{"compound": "Ru₃PtRh₂ intermetallic", "space_group": "P3m1", "system": "(0001) in-plane biaxial strain of -1%", "method": "DFT (LDA)", "DOS(EF) [states/eV per atom]": 1.160, "average in-plane stress (tensile positive) [GPa]": -6.782}
{"compound": "Li₄BiCr₃O₈ (lithium bismuth chromium oxide)", "space_group": "R3̄m", "method": "PBE+U", "enthalpy of formation [eV atom⁻¹]": -2.12}
{"compound": "SnSi₆Ge₇", "space_group": "R3", "system": "(0001) in-plane biaxial strain of +1.6%", "method": "DFT-PBEsol", "calculated band-gap energy [eV]": 0.23}
{"compound": "YNi₂Si₂ (yttrium nickel silicide)", "space_group": "I4/mmm", "method": "PET-MAD-S 1.6 (machine-learned potential)", "c44 [GPa]": 96.60, "Poisson's ratio (Hill)": 0.269, "speed of sound (longitudinal, polycrystalline) [km s⁻¹]": 6.251, "S-wave velocity of the polycrystalline material [km s⁻¹]": 3.516, "θD from elastic constants [K]": 474.6}
{"compound": "RhCo", "space_group": "P3m1", "method": "SevenNet-l3i5 (machine-learned potential)", "cell volume per atom [Å^3/atom]": 12.6}
{"compound": "rutile GeO2", "space_group": "P42/mnm", "method": "DFT-PBEsol", "cell volume per atom [Å^3/atom]": 9.5, "measured": "volume 9.26 Å³/atom (diffraction)"}
{"compound": "Mg₂SSe", "space_group": "P4̄m2", "system": "(001) in-plane biaxial strain of +1.2%", "method": "DFT-PBE", "εzz (z normal to the (001) plane) [%]": -1.702}
{"compound": "TiMoN₂F₄", "space_group": "Amm2", "method": "PBE+D3(BJ)", "remark": "doubtful", "conduction-band effective mass [m_0]": 0.64}
{"compound": "double perovskite Ba₂FeMoO₆", "space_group": "Fm3̄m", "method": "DFT-PBE", "electronic DOS in a window of about ±0.2 eV centered on the Fermi energy [states/eV per atom]": 0.214, "spin polarisation near the Fermi level [%]": -100, "maximum spin magnetic moment on a single atom [μB]": 3.675, "measured": "ordered moment 4.1 μB (for Fe, 10 K, neutron powder diffraction)"}
{"compound": "ScCu", "space_group": "Pm-3m", "system": "on the lattice of ScAg", "method": "RPBE", "electronic DOS in a window of about ±0.2 eV centered on the Fermi energy [states/eV per atom]": 0.854, "mean Fermi speed [10⁵ m/s]": 4.145, "c11 [GPa]": 69.80}
{"compound": "GeSiN₂O", "space_group": "Cc", "system": "ε_[010] = +2%, uniaxial", "method": "BLYP", "conduction-band effective mass [m_0]": 0.50}
{"compound": "EuAlGe", "space_group": "P-6m2", "method": "DFT-PBEsol", "ρ_calc [g cm⁻³]": 6.271, "mean nearest-neighbor separation [angstrom]": 2.718, "a [angstrom]": 4.247, "c lattice constant [angstrom]": 4.264, "average distance from the Eu site to its 12 nearest neighbors [angstrom]": 3.249}
{"compound": "diamond cubic Si", "space_group": "Fd3̄m", "method": "DFT (LDA)", "remark": "without LO-TO splitting", "highest-frequency Γ mode without LO–TO splitting [cm^-1]": 512, "measured": "highest zone-centre phonon 520 cm⁻¹ (Raman scattering)"}
{"compound": "Hg₆Si₂O₇", "space_group": "C2/m", "method": "GLLB-SC", "calculated band-gap energy [eV]": 2.26}
{"compound": "half-Heusler NbFeSb", "method": "PBE+U", "minimum optical phonon frequency ω_min at the Γ point (imaginary modes negative) [cm^-1]": 197.0}
{"compound": "Ga₃AlSbAs₃", "space_group": "Pm", "method": "GFN1-xTB (tight binding)", "cell volume per atom [Å^3/atom]": 24.5}